Calculated properties

Calculations on SnTi2Ca3O9 (space group P4/mmm, No. 123) with PBE0 yield a calculated smallest direct gap of 4.638 eV.
With PBEsol, we obtain for B3 ZnO (biaxially strained by -1.5% in the (110) plane) a density of 5.790 g/cm³, a mean distance to the nearest neighbour of 1.965 Å, a shortest distance from O to its first shell of neighbours of 1.965 Å, a longest distance from O to its first shell of neighbours of 1.965 Å and a strain normal to the (110) plane of 1.578 %. Experiment gives unstrained ZnO (wurtzite, P63mc) a density of 5.67 g/cm³ (300 K).
With GFN1-xTB (tight binding), we obtain for SnGe6Pb (space group Pm, No. 6) a volume of 27.2 Å³ per atom.
With rev-vdW-DF2, we obtain for ZnPbSe2 (space group R-3m, No. 166) a volume of 28.0 Å³ per atom.
With PBEsol, we obtain for Zn2GeSiN4 (space group Pc) (+2% uniaxial strain along [001]) a calculated band gap of 2.60 eV.
With SevenNet-0 (machine-learned potential), we obtain for InAlBiScO6 (space group R3, No. 146) a bulk modulus of 118 GPa.
Calculations on SnZnO2 (space group P4/nmm, No. 129) with PBE+D3(BJ) yield a hole mass (harmonic mean over directions) of 0.655 m_e.
With PBEsol, we obtain for Ba2MnMoO6 (space group Fm-3m) (at 4.5 GPa) a density of states within about 0.2 eV of the Fermi level of 0.334 states/eV per atom, a spin polarisation near the Fermi level of 13.61 % and a largest spin moment on one atom of 3.723 μB. Measurements on Ba2MnMoO6 (cubic rock-salt-ordered double perovskite, Fm-3m) at ambient pressure find an ordered moment of 4.04 μB (powder, for Mn, neutron diffraction).
Calculations on Fe2Ti2O7 (space group C2/m) with PBE+U yield a largest spin moment on one atom of 4.290 μB.
Calculations on InAs (biaxially strained by -1% in the (001) plane) with r²SCAN+D4 yield a volume of 27.9 Å³ per atom. Experimentally, unstrained InAs (F-43m) has a volume of 27.79 Å³/atom (diffraction).
Calculations on Cu3ZrO4 (space group P2/m, No. 10) (1.5 GPa) with r2SCAN yield a volume of 12.5 Å³ per atom.
With MACE-MPA-0 (machine-learned potential), we obtain for Ag2NiSn (space group F-43m) a formation energy of 0.05 eV per atom.
With PBE, we obtain for Pt2Pd2GeSi3 (space group Pm) a shortest distance from Si to its first shell of neighbours of 2.413 Å and a longest distance from Si to its first shell of neighbours of 2.910 Å.
Calculations on CdI2-type NiTe2 with r²SCAN+rVV10 yield a volume of 22.7 Å³ per atom. Measurements on it find a volume of 22.94 Å³/atom (diffraction).
Calculations on a sheet of GeP (-2.4% biaxial strain in its plane) with HSE06@PBE yield an electron affinity of 3.51 eV.
With r2SCAN, we obtain for LaTaO4 (space group Cmc21) (remark: doubtful: it includes the strain energy of another functional's geometry) a formation energy of -3.56 eV per atom.